1. (112̄0)-oriented TiSiC₂ surface (P6₃mc, hexagonal), d_slab = 6.3 Å: PBE IP 4.00 eV
2. (112̄0)-oriented CdHgSe₂ surface (P3m1, trigonal), d_slab = 6.5 Å: PBEsol EA 4.31 eV
3. Cs₂Zn₂B₂AsP₃O₁₆ (P1, triclinic): PBE average electron effective mass 0.76 mₑ
4. zinc-blende cadmium telluride, neutral cadmium-on-tellurium antisite (CdTe), 32-site supercell, μ_Te at the Te-rich limit: MACE-MPA-0 (machine-learned potential) E_f 3.35 eV
5. Na₄HgP₂ (R3̄m, rhombohedral), germanium atom occupying a phosphorus lattice site (GeP), site fraction 1/8: PBEsol (remark: doubtful: the moment doesn't fit the electron count, so bands are partly filled on this k-mesh) net spin magnetization integrated over the cell 0.778 μ_B, max. atomic spin moment m_s 0.129 μ_B
6. Ti2HfCN2 (Imm2), (010) surface, 8.7 Å film: PBEsol vacuum work function 3.07 eV
7. beta-diniobium nitride: SCAN density of states within about 0.4 eV of the Fermi energy 0.385 states/eV per atom
8. CuZnAl4 (I422): PBEsol a 6.109 angstrom, lattice parameter c 4.863 angstrom, crystal density 4.334 g/cm³, average nearest-neighbor distance 2.551 angstrom, smallest interatomic separation 2.431 angstrom
9. Ta₂NbRu₃ (P4/mmm, tetragonal): PBE a 3.075 angstrom, lattice parameter c 10.23 angstrom, crystal density 13.02 g/cm³, average nearest-neighbor distance 2.711 angstrom, smallest interatomic separation 2.656 angstrom
10. RhAsI (P3m1, trigonal), atomically thin sheet, thickness 1 layer: PBE (remark: doubtful) vacuum work function 4.54 eV
11. (112̄0)-oriented TaAl surface (R3̄m, rhombohedral), d_slab = 8.8 Å: PBE vacuum work function 3.77 eV
12. Ba₂HfTaO₆ (P4/mmm, tetragonal), nitrogen atom occupying an oxygen lattice site (NO) (next to 2 Ta), 8.33% N doping: PBE a 4.164 angstrom, lattice parameter c 8.294 angstrom, mean distance between the dopant and its 2 nearest neighbours 2.007 angstrom, volume change per atom 0.159 %
13. cubic SrTiO3 (Pm-3m): PBEsol a 3.892 angstrom [lab value: a = 3.905 Å (perovskite, 298 K)]
14. L12 MnPt3 (Pm-3m), (111) surface, 20.1 Å film: PBEsol average nearest-neighbor distance 2.719 angstrom, slab thickness between the outermost nuclei 17.93 angstrom, smallest interatomic separation 2.683 angstrom
15. elpasolite Rb₂KFeF₆, strontium atom occupying a potassium lattice site (SrK), site fraction 1/4: PBEsol a 8.830 angstrom, mean distance between the dopant and its 6 nearest neighbours 2.373 angstrom, volume change per atom -0.754 %
16. dicopper oxide (Cu₂O) (Pn3̄m, cubic), (111) facet, d_slab = 9.8 Å: PBE IP 4.81 eV [lab value: ionisation energy = 5.78 eV ((111) face, 90 K, 6 eV laser photoemission)]
17. (100)-oriented θ-Al₂Cu surface (I4/mcm, tetragonal), d_slab = 9.0 Å: PBEsol (remark: doubtful) density of states within about 0.2 eV of the Fermi energy 0.388 states/eV per atom
18. (010)-oriented W₂GeSi₃ surface (Cmmm, orthorhombic), d_slab = 7.9 Å: PBEsol vacuum work function 4.49 eV
19. fluorite SrF2 (Fm-3m), (110) surface, 12.0 Å film: LDA IP 6.82 eV [lab value: SrF2 (Fm-3m): ionisation energy = 10.96 eV (printed as work function, Fermi energy plus half the gap)]
20. Mg₄SnSiO₈ (F4̄3m, cubic): rigid-ion Morse (force field) G_VRH 57.56 GPa, Hill Young's modulus E_H 153.0 GPa, highest Γ-point phonon frequency of the simulation cell 894.0 cm-1, mixing enthalpy with respect to Fd3̄m Mg₂SnO₄ and Fd3̄m Mg₂SiO₄ 29.05 meV/atom, ν (Hill average) 0.329, polycrystalline longitudinal sound velocity 7.429 km/s
21. (112̄0)-oriented B₂NP surface (R3m, rhombohedral), d_slab = 5.8 Å: PBE (remark: doubtful: it includes the strain energy of another functional's geometry) surface energy σ -0.04 J/m²
22. In₃PAsSb (P3m1, trigonal), neutral arsenic monovacancy (VAs), simulation box of 24 atoms: PBEsol mean outward NN displacement Δr around the defect -0.381 angstrom, largest displacement of a host atom 1.319 angstrom
23. (112̄0)-oriented Sn₂GeSeTe₂ surface (P3m1, trigonal), d_slab = 6.4 Å: revTPSS IP 4.48 eV
24. Cs₃KAg₂SbBi (Pm, monoclinic): LDA (remark: doubtful: it includes the strain energy of another functional's geometry) E_form -0.33 eV atom⁻¹